Computed values

1. TiW7 in P2/m: PBE unit-cell edge length a 2.768 Å, b-axis lattice constant 4.486 Å, lattice parameter c 10.40 Å
2. Hf3ZrSe8 in #10, Va(Hf)⁰ (site 1 of 3), periodic cell with 24 atoms: LDA highest spin magnetic moment among all atomic sites 0.000 μ_B
3. BaAgBi in P63/mmc: r2SCAN+D3(BJ) cell volume per atom 32.7 Å3/atom; vs lab value: volume 32.39 Å³/atom (diffraction)
4. alpha-tin monoselenide in #62, 2D form, 4 ML: r2SCAN+rVV10 ionization energy 4.61 eV; vs lab value: SnSe (orthorhombic (GeS-type, Pnma)): ionisation energy 4.92 eV ((100) face, XPS secondary cut-off)